Simulation summary

C15 YIr2 (Fd-3m, cubic) by LDA → lattice constant a 7.444 Å; vs measured: a = 7.5 Å (diffraction)
hcp Zn by LAK → lattice constant a 2.669 Å, lattice constant c 4.946 Å; vs measured: a = 2.665, c = 4.947 Å (293 K)
BaB6 (Pm-3m, cubic) by PBEsol → lattice constant a 4.241 Å; vs measured: a = 4.289 Å (cubic)
Fe3Al (Fm-3m) by AM05 → lattice constant a 5.658 Å; vs measured: a = 5.792 Å (BiF3 type (D03))
P2Se5 (P21/c, monoclinic) by AM05 → lattice constant a 7.074 Å, lattice constant b 22.320 Å, lattice constant c 6.012 Å, cell angle β 114.15 degrees
scheelite-type ZrGeO4 by PBE → lattice constant a 4.912 Å, lattice constant c 10.698 Å; vs measured: a = 4.871, c = 10.57 Å (scheelite)
langasite-type Ca3Ga3TaSi2O14 by BLYP → lattice constant a 8.309 Å, lattice constant c 5.054 Å; vs measured: a = 8.11, c = 4.983 Å (single crystal, single-crystal X-ray diffraction)
CsCdInTe3 (C2/c, monoclinic) by PBE → lattice constant a 12.850 Å, lattice constant b 12.850 Å, lattice constant c 24.929 Å, cell angle β 97.41 degrees
Rh2S3 (Pbcn, orthorhombic) by RPBE → lattice constant a 8.602 Å, lattice constant b 6.075 Å, lattice constant c 6.226 Å; vs measured: a = 8.462, b = 5.985, c = 6.138 Å (diffraction, on the paper's own axes)
double perovskite Ba2ZnWO6 by RPBE → lattice constant a 8.288 Å; vs measured: a = 8.122 Å (experimental value quoted from Iwakura et al.)
PbB4O7 (Pmn21, orthorhombic) by RPBE → lattice constant a 11.073 Å, lattice constant b 4.544 Å, lattice constant c 4.334 Å; vs measured: a = 10.86, b = 4.463, c = 4.251 Å (293 K, diffraction, on the paper's own axes)
hcp Tb (P63/mmc) by B3LYP → lattice constant a 3.672 Å, lattice constant c 5.826 Å; vs measured: a = 3.606, c = 5.697 Å (α, 298 K)
EuMnO3 (Pnma, orthorhombic) by PBE0 → lattice constant a 5.907 Å, lattice constant b 7.394 Å, lattice constant c 5.363 Å; vs measured: a = 5.866, b = 7.448, c = 5.34 Å (diffraction, on the paper's own axes)
δ-AuSn (P63/mmc, hexagonal) by LDA → lattice constant a 4.292 Å, lattice constant c 5.504 Å; vs measured: a = 4.323, c = 5.517 Å (δ)
Pb2O3 (P21/c, monoclinic) by r²SCANh → lattice constant a 7.585 Å, lattice constant b 5.647 Å, lattice constant c 7.855 Å, cell angle β 113.03 degrees
rhombohedral Zn2GeO4 by r²SCAN → lattice constant a 14.269 Å, lattice constant c 9.527 Å; vs measured: a = 14.233, c = 9.526 Å (undoped, XRD Rietveld refinement)
monoclinic GeP (C2/m, monoclinic) by revPBE+D3 → lattice constant a 14.059 Å, lattice constant b 3.667 Å, lattice constant c 8.839 Å, cell angle β 95.90 degrees; vs measured: a = 15.195, b = 3.634, c = 9.194 Å (single crystal, single-crystal X-ray diffraction, on the paper's own axes)
C14 Laves phase TaFe2 by rev-vdW-DF2 → lattice constant a 4.725 Å, lattice constant c 7.790 Å; vs measured: a = 4.816, c = 7.868 Å (C14)
SbSeI (Pnma, orthorhombic) by SCAN → lattice constant a 8.915 Å, lattice constant b 4.150 Å, lattice constant c 10.813 Å; vs measured: a = 8.708, b = 4.131, c = 10.422 Å (on the paper's own axes)
PrPt (Pnma, orthorhombic) by revPBE+D3 → lattice constant a 7.266 Å, lattice constant b 4.581 Å, lattice constant c 5.707 Å
YNiSb (F-43m) by LDA → lattice constant a 6.211 Å; vs measured: a = 6.312 Å (diffraction)
Ni3P (I-4, tetragonal) by r²SCANh → lattice constant a 8.822 Å, lattice constant c 4.314 Å; vs measured: a = 8.92, c = 4.39 Å (Cr3P type)
Mg2Si (Fm-3m) by PBEsol → lattice constant a 6.327 Å; vs measured: a = 6.39 Å (β, cubic, precipitate phase in Al-Mg-Si alloys)
Cr2GeC MAX phase by r²SCAN0 → lattice constant a 3.026 Å, lattice constant c 12.525 Å; vs measured: a = 2.954, c = 12.08 Å (MAX phase)
L21 Co2MnSn by r²SCAN+D4 → lattice constant a 5.933 Å; vs measured: a = 5.991 Å (D0_3)
half-Heusler HfPdSn (F-43m) by PBE → lattice constant a 6.359 Å; vs measured: a = 6.299 Å (diffraction)
Na2Ti2Sb2O (I4/mmm, tetragonal) by PBE → lattice constant a 4.152 Å, lattice constant c 16.824 Å; vs measured: a = 4.153, c = 16.56 Å (diffraction)
paratellurite (TeO2) by PBE+D3 → lattice constant a 4.865 Å, lattice constant c 7.536 Å; vs measured: a = 4.808, c = 7.612 Å (diffraction)
Th2Se5 (Pbcn, orthorhombic) by B3LYP → lattice constant a 8.161 Å, lattice constant b 10.833 Å, lattice constant c 8.169 Å; vs measured: a = 7.922, b = 10.716, c = 7.938 Å (diffraction, on the paper's own axes)
rhombohedral Sb by vdW-DF2 → lattice constant a 4.470 Å, lattice constant c 13.283 Å; vs measured: a = 4.307, c = 11.273 Å (rhombohedral, hexagonal axes)
Ba2YCu4O8 (Cmmm) by r²SCANh → lattice constant a 3.838 Å, lattice constant b 27.192 Å, lattice constant c 3.860 Å; vs measured: a = 3.842, c = 27.235 Å (orthorhombic Y124, Ammm, ceramic, Ammm setting, X-ray diffraction, on the paper's own axes)
monoclinic CuF2 by r²SCAN+U → lattice constant a 3.309 Å, lattice constant b 4.536 Å, lattice constant c 5.331 Å, cell angle β 121.09 degrees; vs measured: a = 3.302, b = 4.56, c = 5.352 Å (295 K, powder X-ray diffraction, on the paper's own axes)